{"formula": "TaV₂Ge₆", "sg": "C222, No. 21", "case": "lattice parameters set to TaNb₂Ge₆ values", "xc": "HSE06 hybrid DFT", "calculated band gap E_g [eV]": 0.00}
{"formula": "Sc₃PTe₂", "sg": "I4/mmm, No. 139", "xc": "HSE06 hybrid DFT", "calculated band gap E_g [eV]": 0.00}
{"formula": "PbN₃Cl", "sg": "P2₁/m, No. 11", "xc": "HSE06 hybrid DFT", "calculated band gap E_g [eV]": 3.77}
{"formula": "RbNaMg₂As₂", "sg": "P4mm, No. 99", "case": "lattice parameters set to KNaMg₂As₂ values", "xc": "optB88-vdW", "calculated band gap E_g [eV]": 1.00}
{"formula": "Ni₁₀SnSb", "sg": "C2/m, No. 12", "xc": "HISS", "calculated band gap E_g [eV]": 0.00}
{"formula": "SrCaSc₂As₂O₂", "sg": "Pm, No. 6", "case": "lattice parameters set to SrCaSc₂P₂O₂ values", "xc": "HSE06 hybrid DFT", "calculated band gap E_g [eV]": 1.00}
{"formula": "FeAlGa", "sg": "Fdd2, No. 43", "xc": "r2SCAN meta-GGA", "calculated band gap E_g [eV]": 0.36}
{"formula": "BaSrB₂O₅", "sg": "P1, No. 1", "xc": "DFT (PBEsol)", "calculated band gap E_g [eV]": 4.22}
{"formula": "zirconium monotelluride", "sg": "Fm-3m, No. 225", "xc": "MGGAC", "calculated band gap E_g [eV]": 0.00}
{"formula": "BaPbGe₂O₆", "sg": "Fm-3m, No. 225", "xc": "HSE12", "calculated band gap E_g [eV]": 1.35}
{"formula": "BeZnTe₂", "sg": "P-4m2, No. 115", "xc": "evGW@r²SCAN", "calculated band gap E_g [eV]": 2.77}
{"formula": "BaLaCoSe₄", "sg": "I4mm, No. 107", "xc": "HSE06 hybrid DFT", "calculated band gap E_g [eV]": 0.00}
{"formula": "SrZn₂P₂", "sg": "P-3m1, No. 164", "xc": "HSE06@PBE", "calculated band gap E_g [eV]": 1.51, "experiment": "band gap = 1.7 eV (powder, diffuse reflectance)"}
{"formula": "TiSi₃C₄", "sg": "P-4m2, No. 115", "xc": "HSE06 hybrid DFT", "calculated band gap E_g [eV]": 1.88}
{"formula": "HfIrBi", "sg": "F-43m, No. 216", "case": "lattice parameters set to HfCoBi values", "xc": "GW (G₀W₀@r²SCAN)", "calculated band gap E_g [eV]": 1.04}
{"formula": "K₂Na₂OSe", "sg": "P4mm, No. 99", "xc": "DD-r²SCANH", "calculated band gap E_g [eV]": 4.15}
{"formula": "Li₂AgAsS₄", "sg": "I-42m, No. 121", "xc": "HSE06 hybrid DFT", "calculated band gap E_g [eV]": 2.59}
{"formula": "Y₂Ga₂Se", "sg": "R-3m, No. 166", "xc": "HSE06 hybrid DFT", "calculated band gap E_g [eV]": 0.00}
{"formula": "3C-silicon carbide", "xc": "DD-RSH-CAM", "calculated band gap E_g [eV]": 2.46, "experiment": "band gap = 2.4 eV (cubic 3C zincblende)"}
{"formula": "Na₂Li₂SnO₄", "sg": "C2/m, No. 12", "case": "uniaxial [100] strain of +3%", "xc": "WC", "calculated band gap E_g [eV]": 2.21}
{"formula": "YAuNi", "sg": "Imma", "xc": "HSE06 hybrid DFT", "calculated band gap E_g [eV]": 0.00}
{"formula": "Ba₄SSe₃", "sg": "P4/mmm, No. 123", "xc": "HSE06 hybrid DFT", "calculated band gap E_g [eV]": 2.86}
{"formula": "LaNi₄Zn", "sg": "Cmmm, No. 65", "case": "lattice parameters set to LaPd₄Zn values", "xc": "HSE06 hybrid DFT", "calculated band gap E_g [eV]": 0.00}
{"formula": "LiNbO3-type ZnTiO3", "sg": "R3c", "case": "+1.6% uniaxial strain along [1-100]", "xc": "HSE06 hybrid DFT", "calculated band gap E_g [eV]": 4.53, "experiment": "unstrained ZnTiO3 (R-3): band gap = 3.06 eV"}
{"formula": "AgSnSb2", "sg": "Cmmm", "xc": "r2SCAN meta-GGA", "calculated band gap E_g [eV]": 0.00}
{"formula": "Si2CGe", "sg": "I-42d", "case": "-0.75% biaxial strain in the (001) plane", "xc": "r²SCAN0", "calculated band gap E_g [eV]": 2.03}
{"formula": "LaScNi₂Sn₂", "sg": "P-3m1, No. 164", "case": "at a pressure of 3 GPa", "xc": "HISS", "calculated band gap E_g [eV]": 0.00}
{"formula": "VBiO₅", "sg": "C2/c, No. 15", "case": "+1.5% biaxial strain parallel to (001)", "xc": "GLLB-SC", "calculated band gap E_g [eV]": 2.34}
{"formula": "Li₆Cl₂I₃Br", "sg": "P1, No. 1", "xc": "CAM-B3LYP", "calculated band gap E_g [eV]": 7.99}
{"formula": "BeAg₂SnTe₄", "sg": "I-42m, No. 121", "case": "applied [100]–[001] shear of +0.75%", "xc": "MS-B86bl", "calculated band gap E_g [eV]": 0.00}
{"formula": "Ti₄WV₃C₄", "sg": "R3m, No. 160", "xc": "HSE06 hybrid DFT", "calculated band gap E_g [eV]": 0.00}
{"formula": "YScIn2N4", "sg": "I-4m2", "case": "+4.5% biaxial strain in the (001) plane, other dimensions held", "xc": "B1WC", "calculated band gap E_g [eV]": 1.81}